DFT results

crystal & symmetry & case & measured & theory & remark & result \\
\hline
C$_{4}$H$_{4}$I$_{2}$CdN$_{2}$ & #15 & - & - & r²SCAN+D3(BJ) & - & effective mass of electrons 1.85 m_0 \\
GaIn$_{2}$N$_{3}$ & #38 & - & - & PET-MAD-S 1.6 (machine-learned potential) & - & volume 14 Å³/atom \\
Sc$_{5}$SiS$_{4}$ & #87 & - & - & r2SCAN meta-GGA & - & D(E) averaged from about 0.2 eV below to about 0.2 eV above E$_{F}$ 0.425 states/eV per atom \\
La4Co2ZnCd2 & Pm & - & - & MACE-MPA-0 (machine-learned potential) & - & volume 25 Å³/atom \\
gamma-MnS & #186 & at 2 GPa & MnS (wurtzite, P63mc) at ambient pressure: ordered moment 5 μB (for Mn) & mBEEF & not the ground state & maximum local spin moment 4.511 μB \\
Ag$_{2}$PbMo$_{2}$O$_{8}$ & #166 & - & - & AM05 & doubtful: it includes the strain energy of another functional's geometry & enthalpy of formation -1.4 eV/atom \\
V$_{7}$Mo & #123 & on the lattice of Nb7Mo & - & r2SCAN meta-GGA & - & average nearest-neighbor distance 2.809 Å; average V-site bond length (first coordination sphere) 2.921 Å \\
Ti$_{2}$GaC & #160 & -2% uniaxial strain along [1-100] & - & SevenNet-0 (machine-learned potential) & - & volume 14 Å³/atom \\
LiAuF2 & R-3m & - & - & r²SCAN+D3(BJ) & doubtful: it includes the strain energy of another functional's geometry & enthalpy of formation -2.0 eV/atom \\
Zr$_{2}$MoCoIr$_{2}$Si$_{3}$ & #38 & - & - & MACE-MPA-0 (machine-learned potential) & - & min. optical phonon freq. at Γ (imag. as negative) 103.6 cm⁻¹ \\
SnPb4Se4Te & R3m & - & - & r²SCAN+rVV10 & - & volume 30 Å³/atom \\
CrCo$_{2}$PdN & #123 & +2.4% uniaxial strain along [001] & - & PET-OMat-S (machine-learned potential) & - & volume 11 Å³/atom \\
BaCaCu$_{8}$P$_{4}$ & #12 & -0.75% biaxial strain in the (100) plane & - & r2SCAN meta-GGA & - & volume 16 Å³/atom \\
GaNbCN & #187 & - & - & PET-MAD-S 1.6 (machine-learned potential) & - & volume 10 Å³/atom \\
Mn$_{2}$N & #162 & - & - & DFT (PBEsol) & - & bulk modulus B$_{0}$ 226 GPa \\
NiRuAl$_{3}$ & #107 & - & - & r²SCAN+rVV10 & - & D(E) averaged from about 0.4 eV below to about 0.4 eV above E$_{F}$ 0.276 states/eV per atom; relative energy E$_{rel}$ (reference: Cmmm ordering) -48.46 meV/atom \\
MgLa$_{3}$N & #47 & -2% biaxial strain in the (010) plane & - & r²SCAN+SOC & - & volume 27 Å³/atom \\
NiIn5 & I4/mcm & - & - & WC & - & D(E) averaged from about 0.4 eV below to about 0.4 eV above E$_{F}$ 0.362 states/eV per atom; energy relative to the Pmma phase 10.42 meV/atom \\
BaMg$_{2}$GaO$_{4}$F & #140 & - & - & HSE06 hybrid DFT & - & volume 12 Å³/atom \\
ZrRu$_{3}$Ge$_{2}$Si$_{2}$ & #6 & - & - & MACE-MPA-0 (machine-learned potential) & - & bulk modulus B$_{0}$ 148 GPa \\
SrClI & #12 & - & - & HSE06+D3(BJ) & - & calculated energy gap 5.5 eV \\
C$_{14}$H$_{12}$Cl$_{6}$Si$_{2}$ & #2 & +0.5% biaxial strain in the (001) plane & - & rVV10 & doubtful & hole conductivity effective mass (directional harmonic mean) 6.128 m_0 \\
SiSe$_{2}$ & #72 & -0.75% uniaxial strain along [100] & - & HSE06+D3 & - & distance from Si to its farthest first-shell neighbor 2.275 Å \\
HfSeH$_{2}$ & #160 & - & - & r2SCAN meta-GGA & - & C$_{33}$ 240.2 GPa; C$_{44}$ 58.09 GPa; ν$_{H}$ 0.227; longitudinal wave speed c$_{L}$ in a polycrystal 4.883 km/s; polycrystalline shear wave velocity 2.901 km/s; elastic-constant Debye temperature T$_{D}$ 418.2 K \\
SrCuSF & #129 & -3.6% uniaxial strain along [001] & unstrained SrCuSF (P4/nmm): volume 16.94 Å³/atom (diffraction) & MS2 & - & volume 16 Å³/atom \\
YbPt & #221 & +1.2% biaxial strain in the (111) plane & - & AM05 & doubtful: the average over energy may be far from the value at the Fermi level itself, and can even change the other way & D(E) averaged from about 0.2 eV below to about 0.2 eV above E$_{F}$ 9.894 states/eV per atom \\
CuMoO$_{4}$ & #15 & - & - & r²SCAN+rVV10 & - & magnetic moment per atom 0.2 μB/atom \\
HgAlInS$_{2}$Te$_{2}$ & #5 & - & - & WC & - & hole conductivity effective mass (directional harmonic mean) 0.237 m_0 \\
NaBeSb & #129 & - & - & SevenNet-0 (machine-learned potential) & - & min. optical phonon freq. at Γ (imag. as negative) 41.73 cm⁻¹ \\
SrPdPb$_{3}$ & #107 & - & - & r²SCAN+rVV10+SOC & - & enthalpy of formation -0.5 eV/atom \\
ScGe$_{2}$BiS$_{5}$ & #160 & - & - & rev-vdW-DF2 & - & enthalpy of formation -0.8 eV/atom \\
Pt$_{2}$Ni$_{2}$CoRu$_{3}$ & #107 & - & - & r2SCAN meta-GGA & - & D(E) averaged from about 0.2 eV below to about 0.2 eV above E$_{F}$ 0.984 states/eV per atom; spin polarisation in the vicinity of the Fermi level -20.48 %; maximum local spin moment 1.637 μB \\